First-principles data

Calculations on tetragonal ordered ZrGe0.5Si0.5O4 in I-4, No. 82 (+2.4% uniaxial strain along [110]) with PBE yield a c of 10.58 Å, a theoretical density of 5.416 g/cm^3, an average distance from each atom to its closest neighbor of 1.804 Å, a shortest bond length from O to its first coordination sphere of 1.673 Å, a d_max from O to its first coordination shell of 1.796 Å and a mean transverse normal strain of -0.784 %.

With PBEsol, we obtain for tetragonal ordered Ge0.1Si0.9 in I-4m2, No. 119 (-1.6% uniaxial strain along [100]) a c of 27.38 Å, a theoretical density of 2.686 g/cm^3, an average distance from each atom to its closest neighbor of 2.347 Å, a shortest bond length from Ge to its first coordination sphere of 2.374 Å, a d_max from Ge to its first coordination shell of 2.385 Å and a mean transverse normal strain of 0.345 %.

Calculations on HfZrC2 in R-3m (-2.4% uniaxial strain along [1-100]) with PBE yield a c of 16.30 Å, a theoretical density of 9.658 g/cm^3, an average distance from each atom to its closest neighbor of 2.305 Å, a shortest bond length from Zr to its first coordination sphere of 2.322 Å, a d_max from Zr to its first coordination shell of 2.350 Å and a mean transverse normal strain of 0.525 %.

With PBEsol, we obtain for tetragonal ordered Ba0.5Sr0.5TiO3 in I4mm, No. 107 (+1% biaxial strain in the (100) plane) a c of 8.044 Å, a theoretical density of 5.533 g/cm^3, an average distance from each atom to its closest neighbor of 2.079 Å, a shortest bond length from Ti to its first coordination sphere of 1.852 Å, a d_max from Ti to its first coordination shell of 2.171 Å and an out-of-plane strain ε_⊥ for the (100) orientation of -0.569 %.

Calculations on hexagonal LaInGa intermetallic in P-6m2, No. 187 (-0.75% biaxial strain in the (10-10) plane) with PBEsol yield a c of 4.345 Å, a theoretical density of 7.040 g/cm^3, an average distance from each atom to its closest neighbor of 2.857 Å, a shortest bond length from In to its first coordination sphere of 2.596 Å, a d_max from In to its first coordination shell of 2.606 Å and an out-of-plane strain ε_⊥ for the (10-10) orientation of 0.438 %.

With PBEsol, we obtain for HfZrGe2O8 in I-4 (+0.75% biaxial strain in the (100) plane) a c of 10.59 Å, a theoretical density of 7.199 g/cm^3, an average distance from each atom to its closest neighbor of 1.841 Å, a shortest bond length from O to its first coordination sphere of 1.782 Å, a d_max from O to its first coordination shell of 1.785 Å and an out-of-plane strain ε_⊥ for the (100) orientation of -0.587 %.

Calculations on rhombohedral vanadium molybdenum tantalum carbide VMo2TaC4 in R3m, No. 160 (-3% biaxial strain in the (10-10) plane) with PBE yield a c of 29.04 Å, a theoretical density of 9.852 g/cm^3, an average distance from each atom to its closest neighbor of 2.118 Å, a shortest bond length from C to its first coordination sphere of 2.055 Å, a d_max from C to its first coordination shell of 2.231 Å and an out-of-plane strain ε_⊥ for the (10-10) orientation of 2.441 %.

In experiments on unstrained Sr2ZnN2 (I4/mmm), a = 3.857, c = 12.935 Å (diffraction). Calculations on tetragonal strontium zinc nitride Sr2ZnN2 in I4/mmm, No. 139 (-1% biaxial strain in the (100) plane) with PBEsol yield a c of 12.59 Å, a theoretical density of 4.862 g/cm^3, an average distance from each atom to its closest neighbor of 2.086 Å, a shortest bond length from Zn to its first coordination sphere of 1.816 Å, a d_max from Zn to its first coordination shell of 1.816 Å and an out-of-plane strain ε_⊥ for the (100) orientation of 0.597 %.

In the lab, unstrained SnS2 (berndtite, P-3m1) shows a density of 4.5 g/cm³ (synthetic). Calculations on SnS2 in I-42d (-4.5% biaxial strain in the (100) plane) with LDA yield a c of 9.964 Å, a theoretical density of 4.236 g/cm^3, an average distance from each atom to its closest neighbor of 2.385 Å, a shortest bond length from S to its first coordination sphere of 2.384 Å, a d_max from S to its first coordination shell of 2.388 Å and an out-of-plane strain ε_⊥ for the (100) orientation of 4.963 %.

Calculations on tetragonal potassium lanthanum titanium oxide KLaTi2O6 in P4/mmm, No. 123 (-1.5% biaxial strain in the (100) plane) with LDA yield a c of 7.631 Å, a theoretical density of 5.451 g/cm^3, an average distance from each atom to its closest neighbor of 2.056 Å, a shortest bond length from K to its first coordination sphere of 2.717 Å, a d_max from K to its first coordination shell of 2.838 Å and an out-of-plane strain ε_⊥ for the (100) orientation of 1.000 %.

Calculations on LiAgClBr in P4/mmm (-1.2% biaxial strain in the (100) plane) with PBE yield a c of 5.539 Å, a theoretical density of 4.402 g/cm^3, an average distance from each atom to its closest neighbor of 2.770 Å, a shortest bond length from Li to its first coordination sphere of 2.770 Å and an out-of-plane strain ε_⊥ for the (100) orientation of 1.386 %.

With PBE, we obtain for tetragonal ordered Hf0.25Ti0.75N in P4/mmm, No. 123 (-1.5% biaxial strain in the (100) plane) a c of 8.528 Å, a theoretical density of 7.831 g/cm^3, an average distance from each atom to its closest neighbor of 2.085 Å, a shortest bond length from Ti to its first coordination sphere of 2.028 Å, a d_max from Ti to its first coordination shell of 2.236 Å and an out-of-plane strain ε_⊥ for the (100) orientation of 0.936 %.

As measured, unstrained CoGe (Ni3Sn4 type, C2/m) has a density of 8.24 g/cm³ (pycnometric). Calculations on rhombohedral cobalt germanide CoGe in R-3m, No. 166 (+0.5% biaxial strain in the (11-20) plane) with PBEsol yield a c of 11.03 Å, a theoretical density of 8.821 g/cm^3, an average distance from each atom to its closest neighbor of 2.441 Å, a shortest bond length from Ge to its first coordination sphere of 2.441 Å, a d_max from Ge to its first coordination shell of 2.449 Å and an out-of-plane strain ε_⊥ for the (11-20) orientation of -0.564 %.

With PBEsol, we obtain for tetragonal ordered SrZr0.5Hf0.5O3 in I4/m, No. 87 (+3% biaxial strain in the (110) plane) a c of 8.546 Å, a theoretical density of 6.317 g/cm^3, an average distance from each atom to its closest neighbor of 2.201 Å, a shortest bond length from O to its first coordination sphere of 2.053 Å, a d_max from O to its first coordination shell of 2.146 Å and an out-of-plane strain ε_⊥ for the (110) orientation of -1.451 %.

With r²SCAN, we obtain for tetragonal ordered Hf0.75Zr0.25O2 in P-4m2, No. 115 (+1% biaxial strain in the (100) plane) a c of 10.48 Å, a theoretical density of 9.357 g/cm^3, an average distance from each atom to its closest neighbor of 2.053 Å, a shortest bond length from O to its first coordination sphere of 2.044 Å, a d_max from O to its first coordination shell of 2.074 Å and an out-of-plane strain ε_⊥ for the (100) orientation of -0.775 %.

In the lab, NaHF2 (R-3m) shows a = 3.468, c = 13.76 Å (298 K, X-ray powder diffraction with a tungsten internal standard) and a density of 2.14 g/cm³. Calculations on rhombohedral NaHF2 in R-3m, No. 166 with PBEsol yield a c of 13.76 Å, a theoretical density of 2.159 g/cm^3 and an average distance from each atom to its closest neighbor of 1.435 Å.

With PBE, we obtain for rhombohedral ordered Mg0.5Zn0.5O in R3m, No. 160 (+2% biaxial strain in the (10-10) plane) a c of 16.23 Å, a theoretical density of 4.032 g/cm^3, an average distance from each atom to its closest neighbor of 2.005 Å, a shortest bond length from Mg to its first coordination sphere of 1.992 Å, a d_max from Mg to its first coordination shell of 2.015 Å and an out-of-plane strain ε_⊥ for the (10-10) orientation of -1.911 %.

With PBEsol, we obtain for trigonal titanium molybdenum nitride TiMoN2 in P3m1, No. 156 (-3% biaxial strain in the (10-10) plane) a c of 15.99 Å, a theoretical density of 7.710 g/cm^3, an average distance from each atom to its closest neighbor of 2.095 Å, a shortest bond length from Mo to its first coordination sphere of 2.133 Å, a d_max from Mo to its first coordination shell of 2.152 Å and an out-of-plane strain ε_⊥ for the (10-10) orientation of 2.310 %.

Calculations on tetragonal ordered Zn2Ge0.5Si0.5O4 in I-4, No. 82 (+4.5% uniaxial strain along [100]) with PBEsol yield a c of 6.437 Å, a theoretical density of 4.932 g/cm^3, an average distance from each atom to its closest neighbor of 1.781 Å, a shortest bond length from Ge to its first coordination sphere of 1.764 Å, a d_max from Ge to its first coordination shell of 1.766 Å and a mean transverse normal strain of -1.910 %.

With PBE, we obtain for rhombohedral MnFe2Co intermetallic in R-3m, No. 166 (-1% uniaxial strain along [11-20]) (remark: doubtful) a c of 24.48 Å, a theoretical density of 8.574 g/cm^3, an average distance from each atom to its closest neighbor of 2.469 Å, a shortest bond length from Co to its first coordination sphere of 2.469 Å, a d_max from Co to its first coordination shell of 2.503 Å and a mean transverse normal strain of 0.255 %.

Calculations on Co2NiSi6 in I4/mmm (-1% biaxial strain in the (100) plane) with PBE yield a c of 15.97 Å, a theoretical density of 4.987 g/cm^3, an average distance from each atom to its closest neighbor of 2.300 Å, a shortest bond length from Ni to its first coordination sphere of 2.328 Å, a d_max from Ni to its first coordination shell of 2.341 Å and an out-of-plane strain ε_⊥ for the (100) orientation of 0.791 %.

Calculations on hexagonal Ti6GaPb intermetallic in P-6m2, No. 187 (+2% uniaxial strain along [11-20]) with PBE yield a c of 4.727 Å, a theoretical density of 6.628 g/cm^3, an average distance from each atom to its closest neighbor of 2.868 Å, a shortest bond length from Pb to its first coordination sphere of 2.900 Å, a d_max from Pb to its first coordination shell of 2.987 Å and a mean transverse normal strain of -0.782 %.

Calculations on Fe2CoPd in P4/mmm (-0.8% uniaxial strain along [100]) with PBE yield a c of 6.774 Å, a theoretical density of 9.089 g/cm^3, an average distance from each atom to its closest neighbor of 2.515 Å, a shortest bond length from Fe to its first coordination sphere of 2.456 Å, a d_max from Fe to its first coordination shell of 3.030 Å and a mean transverse normal strain of 0.257 %.

Calculations on Fe3Co in R-3m (-0.5% uniaxial strain along [11-20]) with PBE yield a c of 24.24 Å, a theoretical density of 8.743 g/cm^3, an average distance from each atom to its closest neighbor of 2.462 Å, a shortest bond length from Co to its first coordination sphere of 2.471 Å, a d_max from Co to its first coordination shell of 2.493 Å and a mean transverse normal strain of 0.119 %.

As measured, SbI3 (R-3) has c = 20.89 Å (BiI3 type). Calculations on rhombohedral SbI3 in R-3, No. 148 with r2SCAN+D3(BJ) (remark: doubtful) yield a c of 20.82 Å and a Sb-site bond length averaged over the 6 nearest neighbours of 3.033 Å.

Calculations on tetragonal cadmium tin oxide CdSnO2 in P4mm, No. 99 with rev-vdW-DF2 (remark: doubtful) yield a c of 4.411 Å.

Calculations on CsGeCl3 in R3m with PBEsol (remark: doubtful) yield a c of 9.198 Å.

In experiments on BaFI (P4/nmm), the density is 5.45 g/cm³ (Eu-doped). In experiments on unstrained BaFI (PbFCl type, P4/nmm), a = 4.654, c = 7.962 Å (single crystal, X-ray diffraction). With PBEsol, we obtain for PbFCl-type BaFI (+1.6% uniaxial strain along [100]) a c of 7.795 Å, a theoretical density of 5.632 g/cm^3, an average distance from each atom to its closest neighbor of 2.954 Å, a shortest bond length from Ba to its first coordination sphere of 2.650 Å, a d_max from Ba to its first coordination shell of 2.686 Å and a mean transverse normal strain of -0.621 %.

With PBE, we obtain for rhombohedral MoRu11 intermetallic in R32, No. 155 (-1% uniaxial strain along [1-100]) a c of 25.91 Å, a theoretical density of 12.08 g/cm^3, an average distance from each atom to its closest neighbor of 2.651 Å, a shortest bond length from Ru to its first coordination sphere of 2.641 Å, a d_max from Ru to its first coordination shell of 2.734 Å and a mean transverse normal strain of 0.237 %.

With PBEsol, we obtain for SrHfSb2Te2 in P4mm (-1.5% biaxial strain in the (100) plane) a c of 9.139 Å, a theoretical density of 7.776 g/cm^3, an average distance from each atom to its closest neighbor of 3.034 Å, a shortest bond length from Sr to its first coordination sphere of 3.237 Å, a d_max from Sr to its first coordination shell of 3.473 Å and an out-of-plane strain ε_⊥ for the (100) orientation of 1.655 %.

Calculations on trigonal gallium aluminum nitride GaAl2N3 in P-3m1, No. 164 (+2.4% biaxial strain in the (10-10) plane) with PBEsol yield a c of 7.287 Å, a theoretical density of 5.100 g/cm^3, an average distance from each atom to its closest neighbor of 2.032 Å, a shortest bond length from Ga to its first coordination sphere of 2.073 Å, a d_max from Ga to its first coordination shell of 2.140 Å and an out-of-plane strain ε_⊥ for the (10-10) orientation of -0.949 %.

With PBEsol, we obtain for rhombohedral ordered Mg0.5Zn0.5GeO3 in R3, No. 146 (-2.4% uniaxial strain along [11-20]) a c of 13.91 Å, a theoretical density of 5.605 g/cm^3, an average distance from each atom to its closest neighbor of 1.897 Å, a shortest bond length from Ge to its first coordination sphere of 1.858 Å, a d_max from Ge to its first coordination shell of 1.974 Å and a mean transverse normal strain of 0.749 %.